Calculated properties

CsKIn2O2 (Cm), +1.2% shear strain between [001] and [010] by HSE06 → calculated bandgap energy 1.25 eV
orthorhombic La₂Zn₃InAl₄ (Amm2) by MACE-MPA-0 (machine-learned potential) (remark: without LO-TO splitting) → highest optical phonon frequency at Γ 272 cm^-1
Sn2HfSiS2Se6 (Cm) by HSE06+D3(BJ) → calculated bandgap energy 0.98 eV
monoclinic BeMg₃Te₄ (Cm) by PET-OMAD-S (machine-learned potential) → K0 39 GPa
cubic ScCu₄In (F4̄3m) by WC → E_form -0.29 eV atom⁻¹
rhombohedral Au₂In₂SnSb (R3m) by HSE03 → average volume per atom 25.0 A^3/atom
Ni3PdAg (C2/c) by r2SCAN+rVV10 → E_form 0.17 eV atom⁻¹
InGa2AlAs4 (Pmm2) by HSE06 → calculated smallest direct gap 1.326 eV
cubic Ga₃AlP₄ (P4̄3m) by PBEsol on HSE06 bands with spin–orbit coupling → orientation-averaged electron mobility at 300 K 271.4 cm²/Vs, 300 K hole mobility μp, avg. over crystal directions 183.9 cm²/Vs
monoclinic TiPtSSe₃ (Pm) by r2SCAN+D3(BJ) → lattice constant a 5.887 Å, lattice parameter b 3.583 Å, unit-cell parameter c 5.955 Å, crystallographic density Dx 6.768 g/cm3, mean distance to the closest neighbouring atom 2.423 Å, angle between the a and c axes of the conventional cell 90.43 deg
monoclinic SnHg₂TeSSe (P2₁), 1 GPa by CAM-B3LYP → calculated smallest direct gap 3.803 eV
InSbSe2 (R-3m) by GAM → average volume per atom 31.0 A^3/atom
Cu2ZnGeS3Te (Cm) by r2SCAN → average volume per atom 20.5 A^3/atom
rhombohedral B₄PBiSb₂ (R3m) by N12 → average volume per atom 16.7 A^3/atom
zinc-blende InP (F-43m) by GFN1-xTB (tight binding) → average volume per atom 26.7 A^3/atom [expt.: volume = 25.27 Å³/atom (diffraction)]
monoclinic CaCd₂Ga₂N₄ (Cm) by r2SCAN+SOC → average volume per atom 13.8 A^3/atom